Computed values

Q: What does the RPA on the bulk modulus (on r²SCAN's orbitals) give for Ti3GaC (space group Cmcm)?
A: The B_RPA is 150 GPa.

Q: What does the RPA on the bulk modulus (on r²SCAN's orbitals) give for ZnGaAlS₄ (space group #82)?
A: The B_RPA is 51.3 GPa.

Q: What does the RPA on the bulk modulus (on r²SCAN's orbitals) give for La₂NiSn₆ (space group #38)?
A: The B_RPA is 72.7 GPa.

Task: estimate the the RPA on the bulk modulus (on r²SCAN's orbitals) result for Ti₃GeO₈ (space group #65).
Answer: B_RPA 235 GPa

Task: estimate the the RPA on the bulk modulus (on r²SCAN's orbitals) result for Zr3N (space group R-3c).
Answer: B_RPA 143 GPa

Q: What does the RPA on the bulk modulus (on r²SCAN's orbitals) give for langasite-type La₃Ga₅ZrO₁₄?
A: The B_RPA is 135.8 GPa.

Task: estimate the the RPA on the bulk modulus (on r²SCAN's orbitals) result for Y3Ni4As4 (space group Immm).
Answer: B_RPA 124.9 GPa

Q: What does the RPA on the bulk modulus (on r²SCAN's orbitals) give for Al₂TeS₂ (space group #109)?
A: The B_RPA is 31.5 GPa.

Q: What does the RPA on the bulk modulus (on r²SCAN's orbitals) give for TiNbC2 (space group R-3m)?
A: The B_RPA is 283 GPa.

Q: What does the RPA on the bulk modulus (on r²SCAN's orbitals) give for Hf₂ZrSi₂ (space group #127)?
A: The B_RPA is 145.6 GPa.

Q: What does the RPA on the bulk modulus (on r²SCAN's orbitals) give for CdAl₄As₄Se (space group #160)?
A: The B_RPA is 71.1 GPa.

Task: estimate the the RPA on the bulk modulus (on r²SCAN's orbitals) result for calcite-type AlBO₃ (space group #167).
Answer: B_RPA 220 GPa
In experiments on AlBO3 (R-3c), the bulk modulus is 207.2 GPa (synchrotron powder XRD in a diamond anvil cell at room temperature).

Task: estimate the the RPA on the bulk modulus (on r²SCAN's orbitals) result for Y₂NiSn₆ (space group #38).
Answer: B_RPA 74.1 GPa

Q: What does the RPA on the bulk modulus (on r²SCAN's orbitals) give for NbAsTe (space group #71)?
A: The B_RPA is 96.2 GPa.

Q: What does the RPA on the bulk modulus (on r²SCAN's orbitals) give for Ni₄Au₂Si₇ (space group #12)?
A: The B_RPA is 159 GPa.

Task: estimate the the RPA on the bulk modulus (on r²SCAN's orbitals) result for Ga₂GeSe (space group #122).
Answer: B_RPA 70 GPa